Calculated properties

lutetium orthoaluminate in I4/mcm
functional: r²SCAN
remark: has imaginary modes; without LO-TO splitting
highest zone-center phonon frequency: 819 cm-1

Zn2Fe(PO4)2 in P-1
functional: r2SCAN+U
remark: without LO-TO splitting
highest zone-center phonon frequency: 1211 cm-1

BiCuS2 in Pnma
functional: r2SCAN and r2SCAN+rVV10
highest polar longitudinal frequency: 329 cm-1

GaInZnTe4 in I-4, n-type carriers
functional: r2SCAN with spin–orbit coupling
highest power factor over relaxation time (300 K): 9.1 ×10¹⁰ W/(m K² s)
highest power factor over relaxation time (600 K): 31 ×10¹⁰ W/(m K² s)
highest power factor over relaxation time (900 K): 57 ×10¹⁰ W/(m K² s)

KSb2 in C2/m, p-type carriers
functional: r2SCAN with spin–orbit coupling
remark: The undoped crystal's own electrons and holes change the coefficient by 10 μV/K or more up to 10¹⁹ per cm³ at 600 K and up to 10²⁰ at 900 K, and the second set's often at heavier doping and lower temperature too. Those values, of which some even have their sign reversed, hang on the gap, and on giving electrons and holes the same relaxation time. r2SCAN usually makes a gap too narrow. HSE06 gives these bands a gap of 0.64 eV
Seebeck coefficient at 600 K (doping 1e+18 per cm³): 70 μV/K
Seebeck coefficient at 600 K (doping 1e+19 per cm³): 448 μV/K
Seebeck coefficient at 600 K (doping 1e+20 per cm³): 273 μV/K
Seebeck coefficient at 600 K (doping 1e+21 per cm³): 80 μV/K

W3MoS8 in P-6m2
functional: r2SCAN and r2SCAN+rVV10
highest polar longitudinal frequency: 473 cm-1

SrPt4As6 in C2/c, holes
functional: r2SCAN with spin–orbit coupling
remark: The undoped crystal's own electrons and holes change the coefficient by 10 μV/K or more up to 10¹⁹ per cm³ at 600 K and up to 10²⁰ at 900 K, and the second set's often at heavier doping and lower temperature too. Those values, of which some even have their sign reversed, hang on the gap, and on giving electrons and holes the same relaxation time. r2SCAN usually makes a gap too narrow. HSE06 gives these bands a gap of 0.49 eV
highest power factor over relaxation time (300 K): 16 ×10¹⁰ W/(m K² s)
highest power factor over relaxation time (600 K): 34 ×10¹⁰ W/(m K² s)
highest power factor over relaxation time (900 K): 43 ×10¹⁰ W/(m K² s)

TiSe5 in Cmcm
functional: r2SCAN with spin–orbit coupling
remark: The undoped crystal's own electrons and holes change the coefficient by 10 μV/K or more up to 10¹⁹ per cm³ at 300 K, up to 10¹⁹ at 600 K and up to 10²⁰ at 900 K, and the second set's often at heavier doping and lower temperature too. Those values, of which some even have their sign reversed, hang on the gap, and on giving electrons and holes the same relaxation time. r2SCAN usually makes a gap too narrow. HSE06 gives these bands a gap of 0.13 eV
undoped conductivity over relaxation time (c, 300 K): 1.1 ×10¹⁸ per Ω m s
undoped conductivity over relaxation time (c, 600 K): 6.8 ×10¹⁸ per Ω m s
undoped conductivity over relaxation time (c, 900 K): 15 ×10¹⁸ per Ω m s

α-PbO in P4/nmm, at 600 K
functional: r2SCAN+rVV10
lattice thermal conductivity (a): 4.6 W/(m K)
lattice thermal conductivity (b): 4.6 W/(m K)
lattice thermal conductivity (c): 0.95 W/(m K)

Zn2GeSe4 in I-42m
functional: r²SCAN
strongest infrared line: 209 cm-1
strongest infrared line's intensity: 429 km/mol
total infrared intensity: 1180 km/mol
highest polar longitudinal frequency: 291 cm-1

Ga2InF9 in P321, at T = 300 K
functional: r²SCAN
frequency below which heat is carried in 100 nm grains (50%): 64 cm-1
frequency below which heat is carried in 100 nm grains (90%): 267 cm-1

niobium(IV) chloride in C2/m, p-type carriers
functional: HSE06 with spin–orbit coupling
remark: The holes are so heavy that they may hop rather than move in bands, which the calculation assumes
highest power factor over relaxation time (300 K): 1.9 ×10¹⁰ W/(m K² s)
highest power factor over relaxation time (600 K): 1.0 ×10¹⁰ W/(m K² s)
highest power factor over relaxation time (900 K): 0.68 ×10¹⁰ W/(m K² s)

ceria (cerium(IV) oxide), p-type carriers
functional: HSE06 with spin–orbit coupling
highest power factor over relaxation time (300 K): 60 ×10¹⁰ W/(m K² s)
highest power factor over relaxation time (600 K): 120 ×10¹⁰ W/(m K² s)
highest power factor over relaxation time (900 K): 150 ×10¹⁰ W/(m K² s)

BiRhS in P213, at 600 K
functional: r²SCAN
frequency below which heat is carried in 100 nm grains (50%): 55 cm-1
frequency below which heat is carried in 100 nm grains (90%): 79 cm-1

Na2Mg2RuH8 in Pbam, holes
functional: HSE06 with spin–orbit coupling
Seebeck coefficient at 300 K (doping 1e+18 per cm³): 678 μV/K
Seebeck coefficient at 300 K (doping 1e+19 per cm³): 480 μV/K
Seebeck coefficient at 300 K (doping 1e+20 per cm³): 283 μV/K
Seebeck coefficient at 300 K (doping 1e+21 per cm³): 97 μV/K

Ba3MnSb2O6 in P-3m1
functional: r2SCAN+U
volume: 17.6 Å³/atom

V3NiO8 in C2
functional: r2SCAN+U
formation energy: -2.08 eV/atom

BaTe2 in Pnma
functional: r2SCAN with spin–orbit coupling
remark: The undoped crystal's own electrons and holes change the coefficient by 10 μV/K or more up to 10¹⁸ per cm³ at 600 K and up to 10¹⁹ at 900 K, and the second set's often at heavier doping and lower temperature too. Those values, of which some even have their sign reversed, hang on the gap, and on giving electrons and holes the same relaxation time. r2SCAN usually makes a gap too narrow. HSE06 gives these bands a gap of 0.76 eV
undoped carriers of each sign (300 K): 5.7e+14 per cm³
undoped carriers of each sign (600 K): 5.4e+17 per cm³
undoped carriers of each sign (900 K): 7.2e+18 per cm³

4H-zinc(II) selenide
functional: r²SCAN
highest phonon frequency: 249 cm-1
highest longitudinal phonon frequency at gamma: 249 cm-1
mean phonon frequency: 154 cm-1
Debye temperature of the mean phonon frequency: 294 K
widest phonon gap: 0 cm-1
zero point energy: 28.5 meV/atom
expt.: ZnSe (F-43m): Debye temperature 289 K (calorimetric, low-temperature heat capacity); ZnSe (phase not stated): zone-centre LO phonon 31.7 meV (90 to 250 K)

SnLi2S3 in C2/c
functional: r²SCAN
energy above hull: 8 meV/atom
cohesive energy: 3.59 eV/atom
density: 3.47 g/cm³
formation energy with spin-orbit coupling: -1.042 eV/atom
expt.: density 3.507 g/cm³ (monoclinic, X-ray density)

AlPtBiO6 in P-31c
functional: r²SCAN
vibrational free energy (50 K): 73 meV/atom
vibrational free energy (100 K): 72 meV/atom
vibrational free energy (200 K): 65 meV/atom
vibrational free energy (298 K): 50 meV/atom
vibrational free energy (600 K): -27 meV/atom
vibrational free energy (1000 K): -185 meV/atom

magnesium germanium nitride in I-42d
functional: r²SCAN
isochoric specific heat at 298 K: 0.544 J/(g K)

scandium(III) sulfate in R-3c
functional: HSE06
electronic permittivity: 2.47
refractive index: 1.57
birefringence: 0.018
reflectance below the gap: 0.050
electronic polarisability: 19.9 Å³ per formula unit

Rh2SrGe2 in I4/mmm, p-type carriers
functional: r2SCAN with spin–orbit coupling
remark: The undoped crystal's own electrons and holes change the coefficient by 10 μV/K or more up to 10²¹ per cm³ at 300 K, up to 10²¹ at 600 K and up to 10²¹ at 900 K, and the second set's often at heavier doping and lower temperature too. Those values, of which some even have their sign reversed, hang on the overlap, and on giving electrons and holes the same relaxation time
Seebeck coefficient at 300 K (doping 1e+18 per cm³): -1 μV/K
Seebeck coefficient at 300 K (doping 1e+19 per cm³): -1 μV/K
Seebeck coefficient at 300 K (doping 1e+20 per cm³): -1 μV/K
Seebeck coefficient at 300 K (doping 1e+21 per cm³): -2 μV/K